Task: estimate the PBE+U result for NaCoZrF7 in Cmcm.
Answer: volume 14.1 Å³/atom

Task: estimate the RPBE result for zinc-blende indium antimonide in F-43m, cubic (-1.6% axial strain in the [111] direction).
Answer: volume 37.5 Å³/atom
In the lab, unstrained InSb (F-43m) shows a volume of 33.98 Å³/atom (diffraction).

Task: estimate the PBE+U result for K<sub>2</sub>VTa<sub>6</sub>O<sub>18</sub> in C2/m, monoclinic.
Answer: volume 15.4 Å³/atom

Q: What does r2SCAN give for FeCoPt2 in F-43m?
A: The volume is 14.0 Å³/atom.

Task: estimate the MACE-MPA-0+D3(BJ) (machine-learned potential) result for rutile (titanium dioxide) (-1.5% isotropic strain within the (001) plane).
Answer: volume 10.3 Å³/atom
Experimentally, unstrained TiO2 (P42/mnm) has a volume of 10.38 Å³/atom (diffraction).

Task: estimate the SevenNet-l3i5 (machine-learned potential) result for layered α-lithium aluminate.
Answer: volume 8.3 Å³/atom
As measured, LiAlO2 (P41212) has a volume of 10.52 Å³/atom (diffraction).

Task: estimate the non-SCC DFTB (tight binding) result for silica in C2/c, monoclinic.
Answer: volume 13.9 Å³/atom
Experimentally, it has a volume of 17.22 Å³/atom (diffraction).

Task: estimate the MACE-MPA-0 (machine-learned potential) result for NaBiTeSe in P3m1, trigonal (P3m1 site ordering, fraction of unlike pairs = 67%).
Answer: volume 39.6 Å³/atom

Q: What does PET-OMat-S (machine-learned potential) give for Cu<sub>5</sub>NiSn<sub>2</sub> in Pm, monoclinic (-0.8% axial strain in the [001] direction)?
A: The volume is 14.1 Å³/atom.

Q: What does PBE give for VMnB3 in Cmcm?
A: The volume is 8.0 Å³/atom.

Q: What does rev-vdW-DF2 give for MnOF in Pnma, orthorhombic?
A: The volume is 11.4 Å³/atom.

Q: What does PBE give for Ba2FeTaO6 in P4/mmm (remark: not the ground state)?
A: The volume is 13.8 Å³/atom.